tetragonal Rb2ZnGeSe4 (I-42m) was studied in DFT-r2SCAN (remark: without LO-TO splitting), where its highest-frequency Γ mode without LO–TO splitting equals 282 cm^-1.
tetragonal YScAl2N4 (P4mm) was studied in DFT-PBEsol (remark: without LO-TO splitting), where its highest-frequency Γ mode without LO–TO splitting equals 801 cm^-1.
tetragonal Ga4AlSb5 (I-4) was studied in DFT-r2SCAN (remark: without LO-TO splitting), where its highest-frequency Γ mode without LO–TO splitting equals 305 cm^-1.
In experiments on ScN (Fm-3m), the highest zone-centre phonon is 340.7 cm⁻¹ (film, spectroscopic ellipsometry). B1 ScN was studied in PET-OMAD-S (machine-learned potential) (remark: without LO-TO splitting), where its highest-frequency Γ mode without LO–TO splitting equals 340 cm^-1.
Within DFT-PBEsol, RbLiZnO2 (P3m1) (on the lattice of KLiZnO2) (remark: without LO-TO splitting) is found to have a highest-frequency Γ mode without LO–TO splitting of 583 cm^-1.
Within BLYP, beta1-Cu3Al (Fm-3m) (+1.5% uniaxial strain along [111], other dimensions held) (remark: without LO-TO splitting) is found to have a highest-frequency Γ mode without LO–TO splitting of 257 cm^-1.
Within DFT-PBEsol, orthorhombic Ga5AlP4Sb2 (Pmm2) (remark: without LO-TO splitting) is found to have a highest-frequency Γ mode without LO–TO splitting of 409 cm^-1.
rhombohedral NiGeO3 (R3c) (with the lattice vectors of NiSnO3) was studied in DFT-r2SCAN (remark: without LO-TO splitting), where its highest-frequency Γ mode without LO–TO splitting equals 605 cm^-1.